Computed values

[B3LYP] TiZrHf2S8 [P2/m]: theoretical band gap E_g = 1.48 eV
[HSE06@PBE] Li2TeO3 [C2/c], freestanding sheet, 2-layer: theoretical band gap E_g = 4.63 eV
[PBEsol] MnP, (100) film, about 8 Å thick, with As for the outermost P: theoretical band gap E_g = 0.00 eV
[PBE] PdPtSe4 [P2_1/c]: theoretical band gap E_g = 0.20 eV
[WC] B2 AlRu(110) surface [Pm-3m], 6.3 Å thick film: theoretical band gap E_g = 0.00 eV [experiment: bulk AlRu (Pm-3m): band gap 0 eV (metallic, no gap)]
[HSE06@PBE] ordered Cd0.5Zn0.5Se(11-20) surface [P3m1], 6.3 Å thick film: theoretical band gap E_g = 2.70 eV [experiment: bulk Cd0.5Zn0.5Se (alloy, F-43m): band gap 2.1 eV (experimental value quoted from Adachi's 2009 compilation)]
[HSE06] ordered Ge0.5Si0.5O2(110) surface [C222_1], 10.2 Å thick film (remark: doubtful: a label or description may not fit the structure that was computed): theoretical band gap E_g = 5.65 eV
[r²SCAN] Al2Ba3Si2(010) surface [Immm], 7.5 Å thick film: theoretical band gap E_g = 0.00 eV
[HSE03] Ga5P3As2 [R3m]: theoretical band gap E_g = 1.58 eV [experiment: GaAs0.4P0.6 (alloy, F-43m): band gap 2.1 eV (300 K)]
[HSE06@PBE] MgS, thin film exposing the (001) face, thickness: approx. 10 Å: theoretical band gap E_g = 4.01 eV
[PBE] α-Al(001) surface, 12.1 Å thick film: theoretical band gap E_g = 0.00 eV [experiment: bulk Al (Fm-3m): band gap 0 eV (a metal, no gap)]
[HSE06@PBE] Cd4Zn2SeSTe4 [C2]: theoretical band gap E_g = 1.48 eV
[r²SCAN+D3(BJ)-ATM] ScTe2Sb3Se [R3m], (11-20) surface, 10.4 Å film: theoretical band gap E_g = 0.00 eV
[vdW-DF-C09] half-Heusler SnAuSc(110) surface [F-43m], 9.1 Å thick film: theoretical band gap E_g = 0.00 eV
[PBEsol] LiAg [R-3m]: theoretical band gap E_g = 0.00 eV
[rVV10] SnVS4 [C2/m]: theoretical band gap E_g = 0.00 eV